First-principles data

r2SCAN+D3(BJ)-ATM gives CsRbNaAs (P63mc) (remark: doubtful) a directional harmonic mean hole mass ⟨1/mh*⟩⁻¹ of 1.153 m_0.
DFT-HSE06 gives In2Ga2PAsSb2 (Amm2) a theoretical band gap of 0.22 eV.
DFT-r2SCAN gives IrRhGe4 (P4/mmm) a density of 9.460 g/cc, a ⟨dNN⟩ of 2.553 angstrom, a cell parameter a of 4.163 angstrom, a c-axis lattice parameter of 5.933 angstrom and a ⟨dNN⟩ (Ge site, 4-fold coordination) of 2.556 angstrom.
TASK predicts that chalcopyrite CuGaS2 (I-42d) has a directional harmonic mean hole mass ⟨1/mh*⟩⁻¹ of 0.573 m_0. Experiment gives CuGaS2 (I-42d) a hole mass of 0.69 m_e (single crystal, Hall-effect analysis).
MACE-MPA-0 (machine-learned potential) predicts that In4AlP4Sb (Imm2) has a K0 of 65 GPa.
DFT-PBEsol predicts that Cs2NaMnH6 (P-3m1) has an arithmetic mean of the Voigt and Reuss shear moduli of 7.33 GPa, a polycrystalline Young's modulus (Hill) of 18.23 GPa, a second-order elastic constant C11 of 25.57 GPa, a second-order elastic constant C12 of 9.35 GPa, a second-order elastic constant C13 of -1.12 GPa and a second-order elastic constant C33 of 41.60 GPa.
r2SCAN+D3(BJ) predicts that C6H4IN3 (Fdd2) has a volume of 13.1 Å^3/atom.
N12 predicts that Y2Pt3PdCd2 (P3m1) has an electronic density of states near the Fermi level (within about 0.2 eV) of 0.414 states/eV per atom.
DFT-PBEsol gives ordered PbS0.25Te0.75 (P4/mmm) (-1% strain applied along the [001] axis) a total energy per atom referenced to zero strain of 1.364 meV/atom and a uniaxial tensile stress (negative in compression) of -1.384 GPa.
DFT-PBEsol gives ScAgO2 (P63/mmc) an electron effective mass m* of 0.58 m_0.
DFT (LDA) gives La2CrRu3P4 (P-4m2) a total magnetic moment per atom of 0.25 μ_B/atom.
DFT-r2SCAN predicts that TiTaCo3Ag (R3m) (in the TiTaCo3Cu lattice) has an electronic density of states near the Fermi level (within about 0.2 eV) of 1.082 states/eV per atom.
DFT-PBEsol predicts that Y2NbVO8 (I-4m2) has a theoretical band gap of 3.34 eV.
DFT-r2SCAN predicts that Rb2WClI2Br3 (Fmm2) (+1% uniaxial strain along [100]) has a volume of 35.1 Å^3/atom.
DFT-r2SCAN gives LaFe2AlO6 (P4/mmm) a volume of 11.1 Å^3/atom.
MEAM (force field) gives AgCu (R-3m) (+0.75% uniaxial strain along [0001]) a total energy per atom referenced to zero strain of 0.367 meV/atom and a uniaxial tensile stress (negative in compression) of 1.068 GPa.
DFT-r2SCAN gives MnCo4In3 (R-3m) ((0001) biaxial strain, ε = +1.5%) (remark: doubtful) a volume of 14.6 Å^3/atom.
SevenNet-0 (machine-learned potential) predicts that ZrHf2Al4 (I4/mmm) has a volume of 19.2 Å^3/atom.
DD-RSH-CAM predicts that Ni3ZnO7 (R-3) (-1% biaxial strain in the (0001) plane) has a theoretical band gap of 3.20 eV.
PBEsol+DMFT gives Ti2VAu (Ama2) a maximum long-time d-shell magnetic moment in the paramagnetic phase of 0.597 Bohr magnetons, a maximum instantaneous local moment of a d shell of 2.086 Bohr magnetons and a mass enhancement m*/m of 1.402.
SCC-DFTB+LJ (tight binding) gives C31H19N3 (Cc) (P = 4.5 GPa) a theoretical band gap of 2.66 eV.
DFT (LDA) gives Co7Cu (Fm-3m) a total magnetic moment per atom of 1.34 μ_B/atom.
SevenNet-l3i5 (machine-learned potential) gives Hf6CuTeSe (P-6) an arithmetic mean of the Voigt and Reuss shear moduli of 35.43 GPa, a polycrystalline Young's modulus (Hill) of 95.54 GPa, a second-order elastic constant C11 of 138.8 GPa, a second-order elastic constant C12 of 84.69 GPa, a second-order elastic constant C13 of 88.94 GPa and a second-order elastic constant C33 of 142.4 GPa.
revM11 predicts that MgSn2Cl6 (C2/m) has a theoretical band gap of 8.60 eV.